LiSbO3 (Pnna): calculated and measured properties

Volume
- calculated, DFT (PBE): 11.31 Å³/atom
- calculated, r2SCAN meta-GGA: 10.83 Å³/atom
- calculated, r2SCAN+rVV10: 10.71 Å³/atom
- calculated, AFQMC on the volume (with the RPA's size correction): 10.81 Å³/atom
- calculated, the RPA on the volume (on r2SCAN's orbitals): 10.76 Å³/atom
- calculated, HSE06 hybrid DFT: 10.8 Å³/atom
- lab: 10.78 Å³/atom (diffraction)